- rock-salt HfC (space group Fm-3m), (110) surface, 9.7 Å film: PBE WF 3.48 eV [lab value: HfC (Fm-3m): work function = 3.4 eV]
- tungsten molybdenum oxide WMoO6 (space group Pmc21), 2D sheet, 1-layer-thick film: HSE06@PBE (remark: doubtful) electron affinity χ 7.06 eV
- Nb4S5Te3 (space group Cm): PBE+D3(BJ) average distance from Nb to its 3 nearest neighbors 2.449 angstrom
- Y-Ni-Pd-Al compound Y3NiPd2Al3 (space group P-6): r²SCAN+rVV10 mean density of states in a window of roughly ±0.4 eV centred on E_F 0.628 states/eV per atom, E_mix (ref. YNiAl and YPdAl, both P-62m) 12.29 meV/atom
- L12 AuAg3 (space group Pm-3m): PET-MAD-S 1.6 (machine-learned potential) incompressibility 95 GPa
- Hf2Se3S (space group Cm), 2D sheet, 1-layer-thick film: PBE0@PBE calculated band gap 2.00 eV [lab value: bulk Hf2Se3S (alloy, P-3m1): band gap = 1.35 eV (300 K, optical absorption edge)]
- VPt3 (space group Pm-3m), (111) surface, 11.3 Å film: r2SCAN WF 5.14 eV
- Hf5Ga3 (space group P63/mcm), Ge substituting for Ga, 8.33% Ge: PBEsol mean density of states in a window of roughly ±0.4 eV centred on E_F 0.676 states/eV per atom
- indium telluride InTe (space group P63/mmc), 2D sheet, 1-layer-thick film: r²SCAN+rVV10 (remark: doubtful) m_e* 0.34 m_e
- rhombohedral SbI3, As(Sb) defect, 1/8 substitution: PET-MAD-S 1.6+D3(BJ) (machine-learned potential) energy of substitution 0.72 eV
- chromium vanadium phosphide CrVP2 (space group Imm2), (010)-oriented surface, 7.9 Å thick film: LDA (remark: doubtful) γ_surf 3.14 J m⁻²
- CdMgSeS (space group Cm): HSE06@PBE calculated band gap 2.51 eV
- Mg8O7N (space group P4/mmm), far configuration: SCAN total magnetization of the cell 2 μB, largest local spin magnetic moment μ_spin 0.529 μB
- Ba3Al2Si2 (space group Immm): PBEsol a-axis lattice constant 4.260 angstrom, lattice parameter b 5.004 angstrom, c lattice constant 19.84 angstrom [lab value: a = 4.204, b = 5.081, c = 19.57 Å (diffraction, on the paper's own axes)]
- magnesium copper tin selenide MgCu2SnSe4 (space group C2/m), (100)-oriented surface, 19.0 Å thick film: PBEsol (remark: doubtful: it includes the strain energy of another functional's geometry) γ_surf 0.23 J m⁻²
- SnGeSi (space group P3m1), Bi(Ge) defect (next to 1 Ge and 3 Sn), 1/8 substitution: r2SCAN a-axis lattice constant 4.209 angstrom, c lattice constant 10.38 angstrom, avg. dopant–NN distance (4 neighbors) 2.820 angstrom, volume change per atom 3.108 %